When ZrHfCd2O6 (P4/mmm) is calculated with MACE-MPA-0 (machine-learned potential), the volume per atom is 14.0 Å3/atom.

When beta-anhydrous magnesium chloride (P-3m1) ((0001)-plane biaxial strain: +1.5%) is calculated with r²SCAN+D3(BJ), the lowest Γ-point phonon frequency excluding acoustic modes (imaginary reported as negative) is 161.5 1/cm.

In the lab, BN (hexagonal, P63/mmc) shows a band gap of 6.4 eV (approximate). We ran HSE on w-BN (P63mc) and found that its calculated band gap E_g is 6.54 eV.

We ran DFT-LDA on CoPSe3 (R-3) (remark: doubtful: it includes the strain energy of another functional's geometry) and found that its E_form is -0.20 eV per atom.

When InLiPI (R3m) is calculated with GGA-PBEsol, the volume per atom is 24.4 Å3/atom.

In experiments on K2NiF4 (I4/mmm), the volume is 15.06 Å³/atom (diffraction). We ran MACE-MPA-0 (machine-learned potential) on dipotassium nickel tetrafluoride (I4/mmm) (remark: not the ground state) and found that its volume per atom is 15.8 Å3/atom.

When Ti2LaKO6 (Amm2) is calculated with PBEsol+U, the average electron effective mass is 1.11 m_e.

We ran PBE+U on V5Na4O12 (P-3) and found that its total magnetic moment per atom is 0.24 Bohr magnetons per atom.

We ran PBE+D3 on InAuCl4 (C2/m) (at 2 gigapascals) and found that its calculated band gap E_g is 0.90 eV.

We ran GGA-PBEsol on YScInAlO6 (R3) (-1.5% uniaxial strain along [1-100]) and found that its calculated minimum direct band gap is 3.803 eV.

We ran DFT-LDA on NbRuBa2O6 (P4/mmm) (remark: doubtful: it includes the strain energy of another functional's geometry) and found that its E_form is -2.75 eV per atom.

When PbMgLi2 (P63/mmc) ((10-10)-plane biaxial strain: +2.4%) is calculated with r²SCAN, the calculated band gap E_g is 0.00 eV.

In the lab, In0.75Ga0.25P (P63mc) shows a band gap of 1.6 eV (nanostructure, 10 K, photoluminescence assigned to band-to-band emission). When GaIn3P4 (P-43m) (uniaxial [110] strain of -2%) is calculated with PBE0@PBE, the calculated band gap E_g is 1.88 eV.

We ran GGA-PBEsol on Sn3GeO8 (Cmmm) (uniaxial [010] strain of -1%) and found that its average electron effective mass is 0.18 m_e.

We ran PET-OMAD-S (machine-learned potential) on Zn2Cd3S3Se2 (Cm) (remark: without LO-TO splitting) and found that its highest-frequency Γ mode without LO–TO splitting is 311 1/cm.

When TiSeS (P-3m1) (uniaxial strain ∥ [11-20]: +1.6%, transverse dimensions constant) is calculated with GFN1-xTB (tight binding) (remark: doubtful: it relaxed to a cell whose proportions differ from the given one's by over 8%), the calculated band gap E_g is 0.00 eV.

In experiments on unstrained BaTiO3 (perovskite, P4mm), the band gap is 3.3 eV (approximate). When rhombohedral barium metatitanate (R3m) ((0001)-plane biaxial strain: -3%) is calculated with HSE, the calculated band gap E_g is 3.81 eV.

When Ni3PdGe2Si2 (Pm) ((001)-plane biaxial strain: -0.5%) is calculated with GGA-PBEsol, the unit-cell parameter a is 5.326 Å, the cell length b is 3.385 Å, the c is 5.828 Å, the crystal density is 7.647 g/cc, the ⟨d_NN⟩ is 2.327 Å and the shortest bond length from Si to its first coordination sphere is 2.231 Å.

We ran PET-OMat-S (machine-learned potential) on In5NAs4 (R3m) (strained +2.25% in shear between [0001] and [1-100]) and found that its total energy per atom referenced to zero strain is 0.935 meV per atom and its σ_shear is 0.493 GPa.

We ran r²SCAN on a 2D form of gallium monotelluride (under an in-plane biaxial strain of +0.75%) and found that its CBM depth below vacuum is 3.75 eV.

When HfZr2N3 (I4/mmm) (+2% biaxial strain in the (100) plane) is calculated with GGA-PBEsol, the volume per atom is 12.0 Å3/atom.

When unstrained Nb2O5 (C2/m) is measured, the volume is 14.64 Å³/atom (diffraction). When R-diniobium pentoxide (C2/m) (uniaxial [100] strain of +2%) is calculated with PET-OMat-S (machine-learned potential), the volume per atom is 14.8 Å3/atom.

When AlAg (R-3m) is calculated with DFT-LDA, the volume per atom is 15.8 Å3/atom.

We ran PW91 on SnSi5C6 (P3m1) (at 3 gigapascals) and found that its average electron effective mass is 0.42 m_e.

When NbFeS4 (P-6m2) ((0001)-plane biaxial strain: +3%) is calculated with rev-vdW-DF2, the volume per atom is 18.4 Å3/atom.

When a 2D form of vanadium oxymonochloride (under an in-plane biaxial strain of +2%) is calculated with HSE, the largest on-site spin moment is 1.884 Bohr magnetons.

We ran SevenNet-l3i5 (machine-learned potential) on SnAlCu6 (Pmm2) and found that its volume per atom is 13.4 Å3/atom.

We ran revPBE+D3(BJ) on Ga8Te2Se3S3 (P3m1) and found that its calculated minimum direct band gap is 0.410 eV.

We ran WC on ZnPbSSe (R3m) and found that its E_form is -0.49 eV per atom.

We ran GGA-PBE on Nb4AsP3 (C2) (uniaxial [010] strain of -1%) and found that its volume per atom is 16.3 Å3/atom.

We ran MACE-MPA-0 (machine-learned potential) on AlIn4P2Sb3 (R3m) ((0001)-plane biaxial strain: +2.25%) and found that its total energy per atom referenced to zero strain is 8.704 meV per atom and its mean biaxial stress (tension positive) is 1.988 GPa.

When HfSeS (P-3m1) (+3% biaxial strain in the (0001) plane) is calculated with optB88-vdW, the volume per atom is 24.6 Å3/atom.